Calculated properties

r²SCAN+rVV10 predicts that Mo has a cell volume per atom of 15.5 Å3/atom. Experiment gives it a volume of 15.58 Å³/atom (diffraction).

LDA predicts that Al5Cu [No. 123] has a cell volume per atom of 14.8 Å3/atom.

r²SCAN gives Zr2TcTl [P4/mmm] a cell volume per atom of 20.3 Å3/atom.

r²SCAN gives MnN2Sr [No. 14] a cell volume per atom of 14.4 Å3/atom.

r²SCAN+rVV10 predicts that Ruddlesden-Popper Ba2O4Sn [No. 139] has a cell volume per atom of 16.3 Å3/atom. Measurements on it find a volume of 16.17 Å³/atom (diffraction).

HSE06 predicts that CaHfSi2O7 [C2] has a cell volume per atom of 12.3 Å3/atom.

HSE06 gives Cu16Gd15O48V [No. 146] a cell volume per atom of 11.0 Å3/atom.

r²SCAN predicts that ThRu2Si2 [I4/mmm] has a cell volume per atom of 17.3 Å3/atom.

r²SCAN gives Nb5O15Sr4 [No. 12] a cell volume per atom of 13.4 Å3/atom.

r²SCAN+U gives zircon-type ScVO4 [I41/amd] a cell volume per atom of 11.7 Å3/atom. In experiments on ScVO4 (I41/amd), the volume is 11.72 Å³/atom (diffraction).

r²SCAN gives Pd3Te2 [No. 63] a cell volume per atom of 19.8 Å3/atom.

r²SCAN+rVV10 gives ZnVB4C16N16 [P-3m1] a cell volume per atom of 14.7 Å3/atom.

r²SCAN+rVV10 gives As4GaNa3Sr3 [No. 186] a cell volume per atom of 27.1 Å3/atom. Experiment gives As4GaNa3Sr3 (P63mc) a volume of 27.33 Å³/atom (diffraction).

r²SCAN predicts that LiNi9O10 [No. 2] has a cell volume per atom of 8.9 Å3/atom.

r²SCAN+rVV10 predicts that I2PbTb2 [No. 164] has a cell volume per atom of 35.6 Å3/atom.

r²SCAN predicts that B2Ru3Th [No. 191] has a cell volume per atom of 13.5 Å3/atom. When B2Ru3Th (P6/mmm) is measured, the volume is 13.54 Å³/atom (diffraction).